Computed values

| crystal | symmetry | case | theory | remark | result | measured |
|---|---|---|---|---|---|---|
| MnBi2S4 | - | sheet, -1% biaxial strain in its plane | PBEsol | - | EA 4.7 eV | - |
| HfSiO4 (hafnium(IV) silicate) | I-4m2 | - | MACE-MPA-0 (machine-learned potential) | - | V/N 11 A^3/atom | HfSiO4 (I41/amd): volume = 10.73 Å³/atom (diffraction) |
| Cu3CSe | Amm2 | uniaxial strain ε = +1.6% along [010] | PBE | - | a 3.972 Å; lattice constant b 6.233 Å; c 5.287 Å; D_calc 7.147 g/cm³; average nearest-neighbor distance 2.119 Å; distance from copper to the closest atom in its first coordination shell 2.002 Å | - |
| Co3Pt2PdO6 | C2/m | at 4 GPa | r²SCAN | - | a 4.865 Å; lattice constant b 8.427 Å; c 6.136 Å; D_calc 10.53 g/cm³; average nearest-neighbor distance 1.913 Å; distance from cobalt to the closest atom in its first coordination shell 1.885 Å | - |
| CrB | Cmcm | +0.8% biaxial strain in the (001) plane | PBEsol | - | V/N 8 A^3/atom | unstrained CrB (Cmcm): volume = 8.55 Å³/atom (diffraction) |
| ZrSiC2 | R3m | - | PBE | without LO-TO splitting | top zone-centre optical mode 748 cm⁻¹ | - |
| Ti2AlO4 | Fd-3m | at 9 GPa | PBEsol | - | V/N 10 A^3/atom | - |
| WS2 (tungsten(IV) sulfide) | P6_3/mmc | uniaxial strain ε = -1% along [11-20] | LDA | - | min. optical phonon freq. at Γ (imag. as negative) 32.08 cm⁻¹ | - |
| ordered Sn0.8Ge0.2S0.2Te0.8 | R3m | (11-20) in-plane biaxial strain of +2% | PBE | - | computed energy gap 0.2 eV | - |
| Nb3Ta2Ti3C4 | P3m1 | - | AM05 | - | density of states within about 0.4 eV of the Fermi energy 0.702 states/eV per atom | - |
| NiCoRuSi6 | P3m1 | at 10 GPa | PBE | - | a 3.789 Å; c 9.482 Å; D_calc 5.455 g/cm³; average nearest-neighbor distance 2.298 Å; distance from silicon to the closest atom in its first coordination shell 2.246 Å; distance from Si to its farthest first-shell neighbor 2.904 Å | - |
| VMoS4 | P-6m2 | in the unit cell of MoVSe4 | rev-vdW-DF2 | doubtful: the average over energy may be far from the value at the Fermi level itself, and can even change the other way | density of states within about 0.2 eV of the Fermi energy 0.293 states/eV per atom | - |